Calculated properties

- Ag2ZnGeS4 (Pc): DFT-PBEsol effective mass of electrons 0.14 mₑ
- GaNRhSr₂ (P4/mmm, tetragonal): SevenNet-l3i5 (machine-learned potential) elastic constant C44 24.30 GPa, νH 0.299, speed of sound (longitudinal, polycrystalline) 4.535 km/s, aggregate shear-wave velocity VS 2.428 km/s, Debye temperature (elastic) 284.1 K
- ZrCuGa2 (P4/mmm), at 1.5 GPa: DFT-r2SCAN (remark: without LO-TO splitting) highest-frequency Γ mode without LO–TO splitting 260 cm-1
- LaIr2Zn2B (P4/mmm): MACE-MPA-0 (machine-learned potential) elastic constant C44 65.99 GPa, νH 0.275, speed of sound (longitudinal, polycrystalline) 4.715 km/s, aggregate shear-wave velocity VS 2.626 km/s, Debye temperature (elastic) 339.8 K
- PtS₄Sn (Imma, orthorhombic): HSE12 theoretical electronic band gap 1.94 eV
- ZnCdO2 (P4/mmm): SevenNet-0 (machine-learned potential) ΔE_mix vs. Fm3̄m ZnO and Fm3̄m CdO 92.02 meV/atom
- Cd₃MgS₄ (Pmm2, orthorhombic): DFT-HSE06 theoretical electronic band gap 2.57 eV
- In₄SSe₃ (Pm, monoclinic): HSE06+D3(BJ) effective mass of electrons 0.13 mₑ
- C₃CrSiTa (P3m1, trigonal): DFT-r2SCAN electronic density of states near the Fermi level (within about 0.2 eV) 0.349 states/eV per atom, near-EF spin polarization -36.06 %, highest spin magnetic moment among all atomic sites 2.022 Bohr magnetons
- cubic MgO₂, -1.5% biaxial strain in (001), no Poisson relaxation: DFT-HSE06 theoretical minimum vertical band gap 6.589 eV; vs experiment: MgO2 (Pa-3): optical gap 4.41 eV (nanostructure, UV-Vis absorption)
- AsBaCa₂P (P4mm, tetragonal), lattice fixed to that of BaCa₂PSb: DFT-PBEsol lowest optical phonon frequency at Γ (imaginary shown as negative) 21.44 cm-1
- Al₂Ti₃W (P4/mmm, tetragonal): HISS theoretical electronic band gap 0.00 eV